Simulation summary

1. Ti3CrRu4 in P4/mmm, tetragonal, (110)-oriented surface, 6.4 Å film: r²SCAN net magnetic moment 0.29 μB/atom
2. Tl2ReCl2Br4 in C2/m, monoclinic, (001)-oriented surface, 11.8 Å film: r²SCAN (remark: not the ground state) net magnetic moment 0.33 μB/atom
3. MgZr3Co3Ru in Cm: SOGGA net magnetic moment 0.15 μB/atom
4. MnRuCoSn in F-43m, (110) surface, 8.6 Å film: DFT-LDA net magnetic moment 0.92 μB/atom
5. RbLiRhF6 in P312, trigonal, (11-20)-oriented surface, 10.5 Å film: HLE16 net magnetic moment 0.11 μB/atom
6. double perovskite Sc2MnNiO6, (010)-oriented surface, 8.0 Å film: GGA-PBEsol (remark: not the ground state) net magnetic moment 0.50 μB/atom
7. Zr2CoNiGe2 in P-4m2, tetragonal: r²SCAN net magnetic moment 0.23 μB/atom
8. EuSe2 in Immm: SOGGA net magnetic moment 2.00 μB/atom; vs measured: EuSe2 (tetragonal, I4/mcm): saturation moment per atom 2.333 μB (single crystal, in a saturating field, 2 K, isothermal magnetisation)